crystal  space group  system  observed  theory  result
tetragonal As1 Ga1 In1 P1  P-4m2  uniaxial [001] strain of +1.5%  -  r²SCAN  calculated min. direct gap 0.765 eV
rhombohedral Al1 As7 Ga5 In1  R3m  -  -  HSE  calculated min. direct gap 1.011 eV; directionally averaged hole effective mass (harmonic mean) 0.209 m0
tetragonal Cs2 Hg1 Pb1 Se4  I-4  -  -  HSE  calculated min. direct gap 1.160 eV
orthorhombic Cl4 Cs1 Pd1 Rb1  Pmmm  -  -  N12  calculated min. direct gap 1.773 eV
tetragonal Mg1 O5 Zn4  I-4  -  Zn0.8Mg0.2O (alloy, Fm-3m): smallest direct gap 4.73 eV (film, abstract says band gap)  mTASK  calculated min. direct gap 2.680 eV
hexagonal Na1 Nb1 Te2  P-6m2  -  -  WC+SOC  calculated min. direct gap 0.791 eV
tetragonal K1 Li1 Se2 Zn1  I-4m2  -  -  GW (G₀W₀@r2SCAN)  calculated min. direct gap 3.434 eV
B6Sb5P  P31m  +1.5% shear strain between [11-20] and [0001]  -  r²SCAN  calculated min. direct gap 1.280 eV
zircon-type lutetium orthovanadate  -  -  band gap 3.87 eV (luminescence excitation spectra)  WC  calculated min. direct gap 2.881 eV
cubic KTaF6 (potassium hexafluorotantalate)  Fm-3m  -  -  MS-B86bl  calculated min. direct gap 6.689 eV
Cs2Sr2PAs  P4mm  -  -  r²SCAN  calculated min. direct gap 1.681 eV
tetragonal Cu2 La1 Lu1 O2 Se2  P4mm  -2% (100) biaxial strain  -  r2SCAN+D4  calculated min. direct gap 1.520 eV